Computed values

formula & space group & method & remark & result & lab value \\
\hline
cubic PdCoRb2F6 & Fm-3m & r²SCAN+U & - & largest atomic magnetic moment 2.68 μ_B; magnetisation μ0M 0.39 T & - \\
rhombohedral KU4O12H3 & R3 & r²SCAN+U & - & largest atomic magnetic moment 0.95 μ_B; magnetisation μ0M 0.00 T; lowest energy among non-FM spin configurations, referenced to FM -10.7 meV per magnetic atom & - \\
tetragonal WMnCuO6 & P-421m & r²SCAN & - & largest atomic magnetic moment 2.39 μ_B; magnetisation μ0M 0.00 T & - \\
hexagonal WMnN2 & P63/mmc & r²SCAN & - & largest atomic magnetic moment 3.99 μ_B; magnetisation μ0M 0.00 T; lowest energy among non-FM spin configurations, referenced to FM -149 meV per magnetic atom & - \\
rhombohedral Ga9Ru6Co5 & R-3m & GGA-PBE & - & largest atomic magnetic moment 1.94 μ_B; magnetisation μ0M 0.18 T; spin polarization ratio at the Fermi energy (absolute value) 41 %; lowest energy among non-FM spin configurations, referenced to FM 2 meV per magnetic atom & - \\
tetragonal SnIn2Ba5 & I4/mcm & r²SCAN+rVV10 & - & largest atomic magnetic moment 0.08 μ_B; magnetisation μ0M 0.06 T; spin polarization ratio at the Fermi energy (absolute value) 56 %; lowest energy among non-FM spin configurations, referenced to FM 15 meV per magnetic atom & - \\
hexagonal Mn6DyGe6 & P6/mmm & r²SCAN & 4f moments left out & largest atomic magnetic moment 2.45 μ_B; magnetisation μ0M 0.00 T; spin polarization ratio at the Fermi energy (absolute value) 0.0 %; lowest energy among non-FM spin configurations, referenced to FM -18 meV per magnetic atom & ordered moment = 9 μB (for Dy, 2 K, neutron diffraction) \\
orthorhombic NbTiO4 & Cmmm & GGA-PBE & - & largest atomic magnetic moment 0.20 μ_B; magnetisation μ0M 0.08 T; spin polarization ratio at the Fermi energy (absolute value) 28 %; lowest energy among non-FM spin configurations, referenced to FM 2 meV per magnetic atom & - \\
monoclinic FeLi5N3 & Cc & r²SCAN & - & largest atomic magnetic moment 2.64 μ_B; magnetisation μ0M 0.00 T; lowest energy among non-FM spin configurations, referenced to FM -144 meV per magnetic atom & - \\
monoclinic Fe2Y5O12 & C2/m & r²SCAN+U & - & largest atomic magnetic moment 3.08 μ_B; magnetisation μ0M 0.34 T; spin polarization ratio at the Fermi energy (absolute value) 100 %; lowest energy among non-FM spin configurations, referenced to FM 11 meV per magnetic atom & - \\
Ag5Pb2O6 & Cm & r²SCAN & the magnetic order is undecided & largest atomic magnetic moment 0.38 μ_B; magnetisation μ0M 0.00 T; spin polarization ratio at the Fermi energy (absolute value) 0.0 %; lowest energy among non-FM spin configurations, referenced to FM -2.7 meV per magnetic atom & - \\
cubic Ni2KF6 & Fm-3m & r²SCAN+U & - & largest atomic magnetic moment 1.48 μ_B; magnetisation μ0M 0.30 T; spin polarization ratio at the Fermi energy (absolute value) 100 %; lowest energy among non-FM spin configurations, referenced to FM 42 meV per magnetic atom & - \\
cubic manganese molybdate (MnMoO4) & F-43m & GGA-PBE & - & largest atomic magnetic moment 3.75 μ_B; magnetisation μ0M 0.00 T; lowest energy among non-FM spin configurations, referenced to FM -42 meV per magnetic atom & - \\
Mn2As2O7 & P-31m & r²SCAN & - & largest atomic magnetic moment 4.17 μ_B; magnetisation μ0M 0.00 T; lowest energy among non-FM spin configurations, referenced to FM -86 meV per magnetic atom & - \\
tetragonal Eu2Ba2Sb2O & I4/mmm & r²SCAN+rVV10 & the magnetic order is undecided & largest atomic magnetic moment 6.67 μ_B; magnetisation μ0M 0.74 T; spin polarization ratio at the Fermi energy (absolute value) 69 %; lowest energy among non-FM spin configurations, referenced to FM 0.0 meV per magnetic atom & - \\
orthorhombic ferrosoferric oxide (Fe3O4) & I212121 & r²SCAN+U & - & largest atomic magnetic moment 3.93 μ_B; magnetisation μ0M 0.62 T; lowest energy among non-FM spin configurations, referenced to FM -178 meV per magnetic atom & Fe3O4 (Fd-3m): ordered moment = 3.6 μB (single crystal, for Fe, 298 K, B (octahedral) site, possibly 1.2% Ti, room temperature uncertain); Fe3O4 (spinel, Fd-3m): saturation magnetisation = 0.6 T (298 K) \\